We ran r2SCAN on Ga2S3 [Cm] and found that its volume is 24 Å³/atom. In experiments on Ga2S3 (Cc), the volume is 21.34 Å³/atom (294 K, diffraction).

We ran rev-vdW-DF2 on TlOBr [Pmmn] and found that its bulk modulus is 29 GPa.

We ran rVV10+SOC on MgCdSTe [Amm2] and found that its density of states within about 0.2 eV of the Fermi level is 0.150 states/eV per atom.

We ran r2SCAN on SrGeF [R3̄m] (+2.25% [11̄00]/[112̄0] shear strain) and found that its hole mass (harmonic mean over directions) is 0.843 m_e, its energy relative to the unstrained cell is 1.238 meV/atom and its shear stress is 0.845 GPa.

When LiYbAu2P2 [P-3m1] is calculated with PET-OMat-S (machine-learned potential), the shear modulus (Hill average) is 16.75 GPa, the Young's modulus (Hill average) is 45.82 GPa, the elastic constant C11 is 167.6 GPa, the elastic constant C12 is 91.44 GPa, the elastic constant C13 is 18.77 GPa and the elastic constant C33 is 51.21 GPa.

We ran v2-sregTM on WAu₇ [I4/mmm] and found that its calculated band gap is 0.0 eV.

When Ba2SrIn3Sn3H3 [R3] is calculated with PBEsol, the volume is 25 Å³/atom.

When C₂₆H₁₂Br₄FeO₂S₁₂ [C2/c] (+1% biaxial strain parallel to (001)) is calculated with r2SCAN, the calculated band gap is 0.0 eV.

We ran MACE-MPA-0 (machine-learned potential) on Fe₃As [Pm3̄m] and found that its lowest optical phonon at the zone centre (negative if imaginary) is 113.7 cm⁻¹.

We ran PBEsol on La₂Ni₃MnGa₄ [P4̄m2] and found that its net moment is 0.2 μB/atom.

We ran BEEF-vdW on SiSn [I4̄] (+1.6% biaxial strain parallel to (001)) (remark: doubtful: the gap is so narrow that the bands may be inverted) and found that its mean electron mass is 0.02 m_e.

We ran r2SCAN on Hf₄IrRhCo₂ [Amm2] and found that its energy of formation is -0.6 eV/atom.

We ran HSE06 on Mo2WNi3AlGe2 [Pm] and found that its calculated band gap is 0.0 eV.

When Mo [Im-3m] (-2.25% biaxial strain in the (111) plane) is calculated with AM05, the density of states within about 0.2 eV of the Fermi level is 0.603 states/eV per atom, the mean Fermi velocity is 8.245 10⁵ m/s, the energy relative to the unstrained cell is 21.50 meV/atom and the mean in-plane stress, positive in tension is -10.23 GPa.

We ran LDA on wurtzite-stannite copper cadmium germanium sulfide [Pmn2₁] (+1% biaxial strain parallel to (010)) and found that its calculated band gap is 0.3 eV. As measured, unstrained Cu2CdGeS4 (orthorhombic wurtzite-like, Pmn21) has a band gap of 2.05 eV (quoted from earlier experiment).

When Y₂NiPtGa₄Al₈ [I4/mmm] is calculated with r2SCAN, the volume is 18 Å³/atom.